Calculated properties

SevenNet-0 (machine-learned potential) run on Pt3In (space group I4/mmm), +1.6% uniaxial strain along [110] (remark: doubtful: it relaxed to a cell whose proportions differ from the given one's by over 8%) finished: total energy per atom referenced to zero strain = 1.773 meV/atom, uniaxial stress (+ tensile, − compressive) = 1.996 GPa
DFT (r2SCAN) run on rhombohedral Ag3Au2 (space group R-3m, no. 166) finished: lattice parameter a = 2.892 Å, c-axis length = 35.97 Å, density = 13.72 g/cm³, mean nearest-neighbor separation = 2.891 Å
PBEsol+DMFT run on tetragonal Au5Co (space group P4/mmm, no. 123), (001) in-plane biaxial strain of +1.5%, no out-of-plane cell relaxation finished: maximum PM-phase persistent d-shell moment = 1.825 μ_B, largest instantaneous d-electron local moment = 1.955 μ_B
hybrid DFT (HSE06) run on tetragonal ordered LaPd2Ga0.5Al1.5 (space group P-4m2, no. 115), uniaxially strained by -3.6% along [001], zero transverse strain (remark: doubtful) finished: total energy per atom referenced to zero strain = 12.37 meV/atom
r²SCAN+D3(BJ) run on triclinic C14H12N2Se4 (space group P-1, no. 2) finished: formation enthalpy = 0.05 eV/atom
r²SCAN+rVV10 run on WTiMo2Te8 (space group Imm2), +1.2% uniaxial strain along [010] finished: d_max from Mo to its first coordination shell = 2.736 Å, average lateral strain = -0.104 %
hybrid DFT (HSE06) run on orthorhombic PbMg2Se2Te (space group Cmc2_1, no. 36), with the lattice vectors of Mg2CdSe2Te finished: mean nearest-neighbor separation = 2.590 Å, ⟨d⟩ from the Pb site to its 4 NNs = 2.997 Å
DFT (r2SCAN) run on trigonal BAl2P2As (space group P3m1, no. 156) finished: harmonic average of the effective mass of holes over crystal directions = 0.325 mₑ
rVV10 run on triclinic tetrathiafulvalene (C6H4S4), pressure: 3 GPa finished: computed direct band gap = 1.336 eV
hybrid DFT (HSE06) run on monoclinic TaBiBa2O6, under uniaxial strain of -1.5% in the [010] direction finished: computed direct band gap = 3.482 eV, total energy per atom referenced to zero strain = 1.954 meV/atom, uniaxial stress (+ tensile, − compressive) = -2.454 GPa [experimental value: TaBiBa2O6 (R-3): band gap = 3.2 eV (film, 40 nm, optical absorption)]
HSE12s run on rocksalt mercury selenide (space group Fm-3m, no. 225), pressure: 1.5 GPa finished: computed band gap E_g = 0.00 eV [experimental value: HgSe (F-43m) at ambient pressure: band gap = 0.0 eV (zero-gap material)]
DFT (PBEsol) run on rhombohedral GaNi2BiO6 (space group R3, no. 146), (11-20) in-plane biaxial strain of -3.6%, no out-of-plane cell relaxation finished: net spin moment = 0.17 Bohr magnetons per atom